Calculated properties

crystal, space group, system, method, result, lab value
Al₂₇CuNi₁₇, R3m, -, r2SCAN meta-GGA, cell length a 12.04 Å; cell length c 14.59 Å, -
TiPtSi₂(010) surface, Pmn2₁, 11.1 Å thick layer, BEEF-vdW, density of states within about 0.2 eV of the Fermi energy 0.755 states/eV per atom, -
MgIn₈, I4/mmm, -, BEEF-vdW, lowest optical phonon frequency at Γ (imaginary shown as negative) 27.66 1/cm, -
PtSn₄(100) surface, P4/nbm, 9.7 Å thick layer, DFT (PBEsol), E_vac − EF 4.3 eV, "PtSn4 (orthorhombic PtSn4, Ccce): work function = 4.7 eV (film, (010) face, photoemission secondary electron cut-off)"